DFT results

Formula	Symmetry	Case	Functional	Remark	Mean atomic volume [A^3/atom]	experiment
HfNbC2	R-3m	-	MACE-MPA-0 (machine-learned potential)	-	11.9	-
Zn5SSe2Te2	R3m	+2.4% uniaxial strain along [11-20]	DFT (PBE)	-	25.5	-
Al2 Ca4 Nb1 O12 Ta1	#139	-	DFT (PBE)	-	11.8	-
cesium potassium cadmium selenide CsKCdSe2	#115	-	DFT-LDA	-	32.8	-
Cd4S2TeSe	P4mm	-	DFT-LDA	-	23.1	-
niobium tin platinum sulfide NbSnPtS6	#8	-	PBE+D3(BJ)	-	19.9	-
B1 In4 P3 Sb2	#8	-	DFT (PBEsol)	-	25.0	-
strontium hafnium tin oxide Sr2HfSnO6	#87	-	WC	-	13.5	-
indium gallium aluminum oxide InGaAl2O6	#8	ε_[001] = +1%, uniaxial	PET-OMat-S (machine-learned potential)	doubtful: it relaxed to a cell whose proportions differ from the given one's by over 8%	11.0	-
PZT 50/50	#99	-	MACE-MPA-0+D3(BJ) (machine-learned potential)	-	14.0	-
Dy-Co-Pb compound Dy2CoPb4	#129	-	DFT (PBE)	-	27.3	-
In2PAs	P-4m2	at 2 GPa	TPSS	-	26.8	-
hafnium zirconium oxide Hf3ZrO8	#111	+1% isotropic strain within the (001) plane	DFT (PBE)	-	11.3	-
SnSi3O8	C2/m	-	PET-OMat-S (machine-learned potential)	-	9.1	-
strontium niobium titanium oxide Sr2NbTiO6	#123	-	DFT (PBE)	-	12.8	-
hafnium titanate	#119	under 20 GPa	PBE+U	-	11.9	-
strontium scandium carbide SrScC4	#12	-	PET-OMat-S (machine-learned potential)	-	14.6	-
frohbergite (iron ditelluride)	-	ε_[010] = -1%, uniaxial	PET-OMat-S (machine-learned potential)	-	21.1	unstrained FeTe2 (Pnnm): volume = 21.44 Å³/atom (diffraction)
copper cadmium tin oxide Cu2CdSnO4	#164	+0.8% isotropic strain within the (11-20) plane	MACE-MPA-0 (machine-learned potential)	-	15.1	-
hafnium titanium vanadium oxide HfTiV2O8	#35	ε_[100] = -2.4%, uniaxial	DFT (PBE)	-	10.9	-
CuPt-ordered GaAlAs2	#160	under 2 GPa	r2SCAN meta-GGA	-	22.2	-
As1 P1 Ru2 Zr2	#174	-	DFT-LDA	-	15.3	-
hexagonal close-packed palladium	-	-	r2SCAN meta-GGA	-	15.0	Pd (Fm-3m): volume = 14.71 Å³/atom (diffraction)
lithium copper hydride LiCuH2	#123	-	vdW-DF	-	8.6	-
indium gallium aluminum phosphide InGa2Al2P5	#160	+1.5% isotropic strain within the (11-20) plane	GFN1-xTB (tight binding)	-	23.1	-
SrHfO3	Imma	-	rev-vdW-DF2	-	13.7	-
alpha-molybdenum disilicide	-	-	DFT (PBEsol)	-	13.2	volume = 13.42 Å³/atom (diffraction)
strontium hafnium zirconium oxide Sr2HfZrO6	#123	-	SevenNet-0 (machine-learned potential)	-	14.5	-
lithium orthotantalate	#31	ε_[001] = +1%, uniaxial	r2SCAN meta-GGA	-	11.2	unstrained Li3TaO4 (C2/c): volume = 9.39 Å³/atom (diffraction)
Ga8 S1 Se7	#156	-	SevenNet-0+D3(BJ) (machine-learned potential)	-	24.4	-
Li-Ca-Au-Al compound LiCaAuAl	#216	-	DFT (PBE)	-	18.9	-
SiSe2	I-42d	-	PET-OMat-S+D3(BJ) (machine-learned potential)	-	25.2	SiSe2 (Ibam): volume = 28.28 Å³/atom (diffraction)